Simulation summary

orthorhombic ordered Mg₀.₅Cd₀.₅S (No. 59), substitutional P on the S site (next to 4 Cd and 2 Mg), 1/16 substitution
functional: r2SCAN meta-GGA
unit-cell parameter a: 3.788 Å
b-axis length: 5.322 Å
c-axis lattice parameter: 7.577 Å
average distance from the dopant site to its 6 nearest neighbors: 2.670 Å
relative variation of the volume per atom: 0.290 %

tetragonal MoPd₉Ag₂ (No. 123), substitutional In on the Ag site, 1/4 substitution
functional: r2SCAN meta-GGA
unit-cell parameter a: 3.929 Å
c-axis lattice parameter: 11.94 Å
average distance from the dopant site to its 12 nearest neighbors: 2.824 Å
relative variation of the volume per atom: 0.604 %

monoclinic GaAl₅N₅P (No. 8)
functional: r2SCAN meta-GGA
unit-cell parameter a: 11.87 Å
b-axis length: 3.240 Å
c-axis lattice parameter: 7.718 Å

ordered In₀.₅Ga₀.₅Se₀.₅Te₀.₅, two-dimensional crystal
functional: r2SCAN meta-GGA
unit-cell parameter a: 4.053 Å
separation of the outermost nuclei along the surface normal: 5.175 Å

monoclinic GeSi₄C₂ (No. 8), substitutional Sn on the Si site (site 5 of 8), 1/24 substitution
functional: r2SCAN meta-GGA
unit-cell parameter a: 5.864 Å
b-axis length: 3.386 Å
c-axis lattice parameter: 20.62 Å
average distance from the dopant site to its 4 nearest neighbors: 2.452 Å
relative variation of the volume per atom: 1.287 %

In4Ga4As7Sb (Pm), Mg substituting for In (site 4 of 4), 1 in 8
functional: r2SCAN meta-GGA
unit-cell parameter a: 7.280 Å
b-axis length: 4.142 Å
c-axis lattice parameter: 13.88 Å
average distance from the dopant site to its 4 nearest neighbors: 2.573 Å
relative variation of the volume per atom: -0.814 %

RuPtZnAl (F-43m)
functional: r2SCAN meta-GGA
unit-cell parameter a: 6.011 Å
theoretical density: 11.88 g/cm³
⟨dNN⟩: 2.603 Å
min. internuclear distance: 2.603 Å

Ta2Nb4C3 (Cm)
functional: r2SCAN meta-GGA
unit-cell parameter a: 11.32 Å
b-axis length: 3.125 Å
c-axis lattice parameter: 7.349 Å

LaAgO (P4/nmm)
functional: r2SCAN meta-GGA
unit-cell parameter a: 4.041 Å
c-axis lattice parameter: 7.856 Å

triclinic ordered Sn₀.₄₃₇₅Si₀.₀₆₂₅Ge₀.₅ (No. 1)
functional: r2SCAN meta-GGA
unit-cell parameter a: 4.282 Å
b-axis length: 7.397 Å
c-axis lattice parameter: 14.64 Å

rhombohedral scandium(III) sulfide (No. 167)
functional: HSE06 hybrid DFT
unit-cell parameter a: 6.453 Å
c-axis lattice parameter: 17.56 Å

ZrTiTe4 (P2/m), Na substituting for Zr, 1 in 4
functional: rVV10
unit-cell parameter a: 6.571 Å
b-axis length: 3.939 Å
c-axis lattice parameter: 6.922 Å
average distance from the dopant site to its 6 nearest neighbors: 3.046 Å
relative variation of the volume per atom: 0.524 %

orthorhombic PtPdAg₁₄ (No. 38)
functional: r2SCAN meta-GGA
unit-cell parameter a: 9.456 Å
b-axis length: 5.799 Å
c-axis lattice parameter: 9.901 Å

Pb4S3Se (Pmmm), As substituting for Se, 1 in 4
functional: rVV10
unit-cell parameter a: 4.296 Å
b-axis length: 6.066 Å
c-axis lattice parameter: 8.587 Å
average distance from the dopant site to its 6 nearest neighbors: 3.020 Å
relative variation of the volume per atom: -0.668 %

SnGe5Si2 (P3m1), As substituting for Si (site 3 of 4), 6.25% As
functional: DFT (PBEsol)
unit-cell parameter a: 4.031 Å
c-axis lattice parameter: 26.64 Å
average distance from the dopant site to its 4 nearest neighbors: 2.528 Å
relative variation of the volume per atom: 0.421 %

hexagonal LiO (P63/mmc), Na substituting for Li (site 1 of 2), 1 in 36
functional: r2SCAN meta-GGA
unit-cell parameter a: 3.125 Å
c-axis lattice parameter: 7.658 Å
average distance from the dopant site to its 6 nearest neighbors: 2.234 Å
relative variation of the volume per atom: 1.665 %

orthorhombic YCuO₃ (No. 57), substitutional Zn on the Cu site, 1/8 substitution
functional: HSE06 hybrid DFT
unit-cell parameter a: 3.750 Å
b-axis length: 12.23 Å
c-axis lattice parameter: 5.272 Å
average distance from the dopant site to its 4 nearest neighbors: 1.903 Å
relative variation of the volume per atom: 0.500 %

In5Bi2Te (Fmm2)
functional: r2SCAN meta-GGA
unit-cell parameter a: 11.45 Å
b-axis length: 12.28 Å
c-axis lattice parameter: 6.753 Å

monoclinic Pb₂As₃O₆Br (No. 11), substitutional Sn on the As site (site 1 of 3), 1/12 substitution
functional: HSE06 hybrid DFT
unit-cell parameter a: 8.442 Å
b-axis length: 5.438 Å
c-axis lattice parameter: 10.98 Å
average distance from the dopant site to its 3 nearest neighbors: 2.021 Å
relative variation of the volume per atom: 0.902 %

monoclinic arsenic trioxide (No. 5), substitutional Sn on the As site, 1/12 substitution
functional: r²SCAN+D3(BJ)
unit-cell parameter a: 8.462 Å
b-axis length: 4.556 Å
c-axis lattice parameter: 5.166 Å
average distance from the dopant site to its 3 nearest neighbors: 1.999 Å
relative variation of the volume per atom: 1.445 %

tetragonal Sr₂Ti₂Sb₂OF₂ (No. 139), substitutional Sn on the Sb site, 1/8 substitution
functional: r2SCAN meta-GGA
unit-cell parameter a: 4.086 Å
c-axis lattice parameter: 21.26 Å
average distance from the dopant site to its 4 nearest neighbors: 2.889 Å
relative variation of the volume per atom: 0.283 %

monoclinic BaP₃ (No. 14)
functional: r2SCAN meta-GGA
unit-cell parameter a: 6.543 Å
b-axis length: 7.825 Å
c-axis lattice parameter: 8.226 Å
measured: a = 6.486, b = 7.71, c = 8.172 Å (on the paper's own axes)

tetragonal UIrSi₃ (No. 107), substitutional Pt on the Ir site, 1/5 substitution
functional: DFT (PBEsol)
unit-cell parameter a: 4.131 Å
c-axis lattice parameter: 9.670 Å
average distance from the dopant site to its 5 nearest neighbors: 2.360 Å
relative variation of the volume per atom: 0.259 %

2H-NbS2 (P63/mmc), Ce substituting for Nb, 5.56% Ce
functional: r²SCAN+D3(BJ)
unit-cell parameter a: 3.367 Å
c-axis lattice parameter: 11.97 Å
average distance from the dopant site to its 6 nearest neighbors: 2.670 Å
relative variation of the volume per atom: 2.250 %